First-principles data

SiC [P3m1]
functional: r2SCAN-L
energy relative to the P63mc structure: 1.04 meV/atom

Cs2MnCl5Br [I4mm], spins parallel
functional: r2SCAN
net moment: 0.33 μB per atom

Sr$_{3}$Cr$_{2}$N$_{8}$ [R-3m]
functional: r2SCAN
spin polarisation near the Fermi level: -92.49 %
largest spin moment on one atom: 0.852 μB

Sc$_{3}$TaCo$_{4}$ [P4/mmm]
functional: PBEsol
energy of formation: -0.32 eV per atom

Gd2MoO2 [I4/mmm]
functional: PBEsol
density: 7.736 g/cm³
mean distance to the nearest neighbour: 2.481 Å
lattice constant a: 3.886 Å
lattice constant c: 12.57 Å
mean distance from the Mo site to its 20 nearest neighbours: 3.618 Å

LaLuBi$_{2}$ [P4/mmm]
functional: r2SCAN
volume: 33.6 Å³ per atom

C$_{3}$H$_{9}$IGe [P2$_{1}$/m], in the C$_{3}$H$_{9}$ISn lattice
functional: HSE06+BSE
binding energy of the lowest direct exciton: 1.789 eV
refractive index at 589 nm with excitons: 1.824

Mg$_{4}$CdHgS$_{6}$ [P2/m]
functional: PBEsol
lowest optical phonon at the zone centre (negative if imaginary): 53.04 cm⁻¹

CdInSbS [R3m]
functional: HSE06
computed band gap: 0.27 eV

Zr$_{5}$BSn$_{3}$ [P6$_{3}$/mcm], -0.5% [1-100] uniaxial strain
functional: PET-OMat-S (machine-learned potential)
energy relative to the unstrained cell: 0.319 meV/atom
uniaxial stress, positive in tension: -0.968 GPa

Mg2HgCdSe4 [P3m1]
functional: WC
remark: doubtful: it includes the strain energy of another functional's geometry
energy of formation: -0.79 eV per atom

Ba$_{6}$SnO$_{8}$ [Fm-3m]
functional: rigid-ion Morse (force field)
bulk modulus: 58 GPa

ErRu2GeC [Cmcm]
functional: PET-OMat-S (machine-learned potential)
shear modulus (Hill average): 58.50 GPa
Young's modulus (Hill average): 157.4 GPa
Poisson's ratio (Hill average): 0.346
longitudinal speed of sound in a polycrystal: 5.065 km/s
transverse speed of sound in a polycrystal: 2.459 km/s
elastic Debye temperature: 329.4 K

KTP-type RbTiPO$_{5}$, under an applied pressure of 5 GPa
functional: PBEsol
volume: 13.2 Å³ per atom
expt.: RbTiPO5 (Pna21) at ambient pressure: volume = 13.91 Å³/atom (293 K, diffraction)

Sc$_{3}$AuO$_{6}$ [P-1]
functional: HSEsol
computed band gap: 3.44 eV

CaCoIn [Pnma], under an applied pressure of 1 GPa
functional: PBEsol
volume: 19.8 Å³ per atom